SrAgBi (I41md) by hybrid DFT (HSE06) => density of electronic states g(E) within roughly 0.2 eV on either side of the Fermi level 0.093 states/eV per atom
L21 YPd2In by DFT (LDA) => density of electronic states g(E) within roughly 0.2 eV on either side of the Fermi level 0.491 states/eV per atom, average vF 6.916 10⁵ m/s
L12 FePd3 by HSEsol => density of electronic states g(E) within roughly 0.2 eV on either side of the Fermi level 0.321 states/eV per atom, spin polarization ratio near the Fermi energy -52.28 %, maximum local spin moment 3.820 μ_B; vs measured: ordered moment 2.7 μB (Cu3Au type, for Fe)
B2 ZrCo (Pm-3m) by mTASK (remark: not the ground state) => density of electronic states g(E) within roughly 0.2 eV on either side of the Fermi level 0.366 states/eV per atom, average vF 6.780 10⁵ m/s, spin polarization ratio near the Fermi energy 41.55 %, maximum local spin moment 1.726 μ_B
Rh2GaGe (Fm-3m) by revTPSS => density of electronic states g(E) within roughly 0.2 eV on either side of the Fermi level 0.917 states/eV per atom, average vF 2.779 10⁵ m/s
rhombohedral Ga3Al2P2Sb3 (R3m, No. 160) by DFT (LDA) => density of electronic states g(E) within roughly 0.2 eV on either side of the Fermi level 0.031 states/eV per atom
rhombohedral CaAuZn2 (R3m, No. 160) by DFT (LDA) => density of electronic states g(E) within roughly 0.2 eV on either side of the Fermi level 0.417 states/eV per atom, average vF 8.047 10⁵ m/s, polarization-averaged intraband plasma energy 6.849 eV, basal-plane Drude plasma energy ħω_p 7.421 eV, c-axis Drude plasma frequency 5.528 eV, product of resistivity and electron mean free path, averaged over directions 9.996 10⁻¹⁶ Ω m²
cubic Sc6Sn2N (Fm-3m, No. 225) by hybrid DFT (HSE06) => density of electronic states g(E) within roughly 0.2 eV on either side of the Fermi level 0.800 states/eV per atom, isotropic shear modulus μ (Hill approximation) 39.34 GPa, E_VRH 102.5 GPa, elastic constant C11 120.3 GPa, elastic constant C12 70.02 GPa, elastic constant C44 53.13 GPa
SrPb2Bi (P4/mmm), +0.8% biaxial strain in the (110) plane by DFT-PBEsol (remark: doubtful) => density of electronic states g(E) within roughly 0.2 eV on either side of the Fermi level 0.564 states/eV per atom
monoclinic Zr2RuGe (P2_1/m, No. 11), at the lattice parameters of Zr2CoGe by DFT (r2SCAN) => density of electronic states g(E) within roughly 0.2 eV on either side of the Fermi level 0.631 states/eV per atom
hexagonal titanium monoselenide (P-6m2, No. 187), at the lattice parameters of TiS by HISS+SOC => density of electronic states g(E) within roughly 0.2 eV on either side of the Fermi level 0.098 states/eV per atom
GaAlAsN (P3m1) by DFT (LDA) => density of electronic states g(E) within roughly 0.2 eV on either side of the Fermi level 0.077 states/eV per atom
tetragonal Ir5Ni (P4/mmm, No. 123), under biaxial strain of -2% in the (110) plane by BEEF-vdW => density of electronic states g(E) within roughly 0.2 eV on either side of the Fermi level 1.077 states/eV per atom, E_strained − E_unstrained 19.59 meV per atom, ⟨σ∥⟩ (tension positive) -11.48 GPa
Pd (Fm-3m), +1.5% biaxial strain in the (111) plane, other dimensions held by DFT (r2SCAN) => density of electronic states g(E) within roughly 0.2 eV on either side of the Fermi level 2.210 states/eV per atom, average vF 2.850 10⁵ m/s, polarization-averaged intraband plasma energy 7.149 eV, basal-plane Drude plasma energy ħω_p 7.059 eV, c-axis Drude plasma frequency 7.324 eV, product of resistivity and electron mean free path, averaged over directions 4.569 10⁻¹⁶ Ω m²; vs measured: unstrained Pd (Fm-3m): plasma energy 5.46 eV (Drude fit by eye to infrared optical constants), plasma energy 6.5 eV (crystalline, Drude fit), plasma energy 5.67 eV (from infrared Drude fit, optical)
tetragonal cupric oxide (P4_2/mmc, No. 131), under biaxial strain of +1.5% in the (100) plane by hybrid DFT (HSE06) => density of electronic states g(E) within roughly 0.2 eV on either side of the Fermi level 0.371 states/eV per atom, average vF 3.991 10⁵ m/s, E_strained − E_unstrained 3.823 meV per atom, ⟨σ∥⟩ (tension positive) 3.712 GPa
cubic Sc6Ga2N (Fm-3m, No. 225), (001) biaxial strain, ε∥ = +1%, ε⊥ = 0 by DFT (r2SCAN) => density of electronic states g(E) within roughly 0.2 eV on either side of the Fermi level 0.934 states/eV per atom, E_strained − E_unstrained 2.302 meV per atom, ⟨σ∥⟩ (tension positive) 1.871 GPa
trigonal ZrVSe3Te (P3m1, No. 156) by AM05+SOC => density of electronic states g(E) within roughly 0.2 eV on either side of the Fermi level 0.482 states/eV per atom, maximum local spin moment 1.250 μ_B, magnitude of the largest atomic orbital magnetic moment 0.015 μ_B
TaVNi6 (Cmmm), +1% uniaxial strain along [100] by HISS => density of electronic states g(E) within roughly 0.2 eV on either side of the Fermi level 0.294 states/eV per atom, E_strained − E_unstrained 0.963 meV per atom, uniaxial normal stress (compression negative) 3.056 GPa
PtSi (P4/nmm) by SCAN => density of electronic states g(E) within roughly 0.2 eV on either side of the Fermi level 0.128 states/eV per atom
trigonal GaAl3N3As (P3m1, No. 156), (0001) biaxial strain, ε∥ = -2.4%, ε⊥ = 0 by DFT (LDA) => density of electronic states g(E) within roughly 0.2 eV on either side of the Fermi level 0.204 states/eV per atom, ⟨σ∥⟩ (tension positive) -8.045 GPa
tetragonal SrPdP (I4_1md, No. 109), -0.5% [100] uniaxial strain by DFT-PBEsol => density of electronic states g(E) within roughly 0.2 eV on either side of the Fermi level 0.426 states/eV per atom, E_strained − E_unstrained 0.162 meV per atom, uniaxial normal stress (compression negative) -0.472 GPa
orthorhombic PtNiSi2 (Pmc2_1, No. 26) by DFT (r2SCAN) => density of electronic states g(E) within roughly 0.2 eV on either side of the Fermi level 0.220 states/eV per atom
tetragonal In4BiSb3 (I4mm, No. 107), under 2 GPa pressure by vdW-DF-cx => density of electronic states g(E) within roughly 0.2 eV on either side of the Fermi level 0.337 states/eV per atom
orthorhombic PtBiTe (Pmn2_1, No. 31), at the lattice parameters of PtSbTe by DFT-PBEsol => density of electronic states g(E) within roughly 0.2 eV on either side of the Fermi level 0.505 states/eV per atom